DFT results

ordered Mg0.5Zn0.5O (Pmmn, #59), ε_biax = +2% in the (010) plane, all other strains zero by HSE06@PBE -> calculated min. direct gap 4.440 eV [lab value: Mg0.5Zn0.5O (alloy, P63mc): band gap = 4.5 eV (film)]
O5TaV (Pmn21, #31), (010) in-plane biaxial strain of +0.8% by WC -> calculated min. direct gap 1.702 eV
defect chalcopyrite CdGa2Te4, (100) in-plane biaxial strain of +2% by PBEsol+D3 -> calculated min. direct gap 0.995 eV
AgAlO2 (Pna21), -2.4% biaxial strain in the (010) plane by HSE06@PBE -> calculated min. direct gap 2.678 eV
AlAs4Ga4Sb (Imm2, #44), [001] axis strained uniaxially by -3.6% by GW (G0W0 from PBEsol) -> calculated min. direct gap 0.745 eV
AsNa3 (P63/mmc, #194) by PBE0 -> calculated min. direct gap 1.405 eV
AgCuO (Cmme, #67) by HSE06 (remark: doubtful: the step to a band edge, which was taken from another method's bands, may not hold here) -> calculated min. direct gap 1.606 eV
HgSTeZn (R3m, #160), P = 8 GPa by PBE0 -> calculated min. direct gap 1.389 eV
BInN4Sc2 (Cm, #8) by PBE -> calculated min. direct gap 0.775 eV
ordered Hf0.5Ti0.5Cl4 (P2, #3) by HSE06 -> calculated min. direct gap 3.712 eV
HfO4Si (Cmmm, #65) by HSE06 -> calculated min. direct gap 3.561 eV
ScIn2GaO6 (R3), +2% uniaxial strain along [1-100], other dimensions held by LDA -> calculated min. direct gap 2.420 eV
orthorhombic perovskite BaO3Ti by HSE06 -> calculated min. direct gap 3.874 eV [lab value: BaO3Ti (P4mm): smallest direct gap = 3.05 eV (298 K, optical absorption)]
ordered Hf0.5Ti0.5O2 (P4/mmm, #123), in the HfZrO4 lattice by GW (G0W0 from PBE) -> calculated min. direct gap 2.485 eV
ordered W0.5Mo0.5O3 (Fm-3m, #225), (001) in-plane biaxial strain of +2.4% by r2SCAN -> calculated min. direct gap 0.375 eV
O5PTa (C2/c, #15) by HSE06@PBE -> calculated min. direct gap 5.573 eV
CdGeO6PbZn (R3, #146), in the CdZnSnGeO6 lattice by HSE06@PBE -> calculated min. direct gap 2.394 eV
Y3AlN4 (P3m1), on the lattice of In3AlN4 by HSEsol -> calculated min. direct gap 3.835 eV
ordered Zr0.5Ti0.5O2 (R-3m, #166) by r2SCAN+rVV10 -> calculated min. direct gap 2.233 eV [lab value: Zr0.5Ti0.5O2 (alloy, Pbcn): band gap = 3.65 eV (diffuse reflectance at room temperature)]
CaO6SnZr2 (P4/mmm, #123), in the PbSnZr2O6 lattice by WC -> calculated min. direct gap 2.631 eV
S3Sb2, 2D slab by HSE06@PBE -> calculated min. direct gap 1.465 eV
BaSrO2 (P4/mmm), at 12 GPa by GW (G0W0 from PBE) -> calculated min. direct gap 3.111 eV
ordered ZnS0.75Te0.25 (Cm, #8) by r2SCAN -> calculated min. direct gap 1.389 eV
FeMg3S8 (R-3, #148) by PBE -> calculated min. direct gap 0.890 eV
GeMgO2 (Amm2, #38), P = 15 GPa by HSE06@PBE -> calculated min. direct gap 1.959 eV
HfSi3O8 (C2/m) by PBE0 -> calculated min. direct gap 5.991 eV
H2Mg2SiO5 (Imm2) by revTPSS -> calculated min. direct gap 4.957 eV
In2O5Pb2 (Ima2, #46) by PBE+D3(BJ) -> calculated min. direct gap 1.353 eV
W4SeS7 (Cm) by PBE0@PBE -> calculated min. direct gap 2.647 eV
ClRe3S4 (P-1, #2), (001) in-plane biaxial strain of +1.5% by PBE0@PBE -> calculated min. direct gap 2.686 eV
ordered GaP0.75As0.25 (P-4m2, #115) by PBE -> calculated min. direct gap 1.478 eV
BiSbSe3, 2D slab by PBE+D3(BJ) -> calculated min. direct gap 1.108 eV